DFT results

Formula & Symmetry & Case & Method & Remark & Calculated E_g [eV] & measured \\
\hline
MnP-type PdSi & Pnma & - & DFT-PBEsol & - & 0.00 & band gap = 0 eV (B31, a metal, no gap) \\
tetragonal ordered Sr3Sn0.5Si0.5O & P4/mmm & (2+2) SL & PBEsol0 & doubtful: differences from other cells or methods may come from unequal k-meshes, smearings or other settings & 0.74 & - \\
cubic AuNi4Sc & F-43m & - & DFT-PBEsol & - & 0.00 & - \\
1T-SnSe2 & P-3m1 & - & r2SCAN+D3(BJ) & - & 0.92 & band gap = 1.23 eV (piezoreflectance and absorption) \\
Cu2C2N2SeS & P3m1 & 1 + 1 superlattice & DFT-PBEsol & - & 1.79 & - \\
purple gold (Al2Au) & - & - & DFT-PBEsol & - & 0.00 & band gap = 0 eV (a metal, no gap) \\
InAl2GaP2Sb2 & P1 & - & DFT-HSE06 & - & 1.78 & - \\
tetragonal PbAlAg2La & I4mm & (1+1) SL & DFT-HSE06 & - & 0.00 & - \\
hexagonal FeGe & P6/mmm & - & DFT-PBEsol & - & 0.00 & band gap = 0 eV (hexagonal kagome (CoSn type), metallic, no gap) \\
tetragonal NiPt3Fe2 & P4/mmm & - & AM05 & - & 0.00 & - \\
rhombohedral IrAlTa3Zr3 & R3 & (1+1) SL & DFT-HSE06 & - & 0.00 & - \\
rhombohedral PbLiNaGeBr6 & R3 & - & r2SCAN0 & - & 4.81 & - \\